{"formula": "Sn₂SiGeO₈", "sg": "Pmmm, No. 47", "xc": "PBEsol", "m_h* (harmonic average over directions) [mₑ]": 1.667, "Voigt–Reuss–Hill shear modulus [GPa]": 105.2, "Young's modulus E in the Hill approximation [GPa]": 271.6, "frequency of the highest optical mode at Γ in the computed cell [cm^-1]": 859.6, "isotropic Poisson ratio (VRH)": 0.291, "polycrystalline longitudinal elastic wave velocity v_l [km/s]": 7.622}
{"formula": "AsI₃", "sg": "R3̄, No. 148", "xc": "LDA", "m_h* (harmonic average over directions) [mₑ]": 0.900}
{"formula": "ordered In₀.₅Ga₀.₅Se", "sg": "P3̄m1, No. 164", "xc": "PBE+D3(BJ)", "m_h* (harmonic average over directions) [mₑ]": 0.139}
{"formula": "ZrGeO₄", "sg": "Cmmm, No. 65", "xc": "PBE", "m_h* (harmonic average over directions) [mₑ]": 1.734}
{"formula": "Sc₂In₂AlN₅", "sg": "C2/m, No. 12", "xc": "r2SCAN", "m_h* (harmonic average over directions) [mₑ]": 0.722}
{"formula": "Sn₃SSe₅", "sg": "Cm, No. 8", "xc": "PBEsol+D3", "remark": "doubtful", "m_h* (harmonic average over directions) [mₑ]": 0.916}
{"formula": "BiSbNb₂Cl₁₆", "sg": "C2, No. 5", "xc": "PBE", "m_h* (harmonic average over directions) [mₑ]": 1.787}
{"formula": "Zn₃SeTe₂", "sg": "P3m1, No. 156", "xc": "PBEsol+D3", "m_h* (harmonic average over directions) [mₑ]": 0.197, "Voigt–Reuss–Hill shear modulus [GPa]": 21.15, "Young's modulus E in the Hill approximation [GPa]": 56.22, "second-order elastic constant C11 [GPa]": 88.41, "second-order elastic constant C12 [GPa]": 40.55}
{"formula": "Al4TeSSe2", "sg": "P3m1", "xc": "r²SCAN+D4", "m_h* (harmonic average over directions) [mₑ]": 0.322, "Voigt–Reuss–Hill shear modulus [GPa]": 17.50, "Young's modulus E in the Hill approximation [GPa]": 43.55, "frequency of the highest optical mode at Γ in the computed cell [cm^-1]": 463.3, "mixing energy relative to Al₂TeSe and Al₂SSe in the P6̄m2 structure [meV atom⁻¹]": 23.62}
{"formula": "3R-WS₂", "xc": "PBE+D3(BJ)", "m_h* (harmonic average over directions) [mₑ]": 0.623, "expt.": "WS2 (single layer, P63/mmc): hole mass 0.4 m_e (monolayer, film, 110 K, ARPES)"}
{"formula": "Cd6TeSSe4", "sg": "Cm", "xc": "revPBE", "m_h* (harmonic average over directions) [mₑ]": 0.249}
{"formula": "Tl₂SnCl₆", "sg": "I4/mmm, No. 139", "xc": "PBEsol", "remark": "doubtful", "m_h* (harmonic average over directions) [mₑ]": 1.454}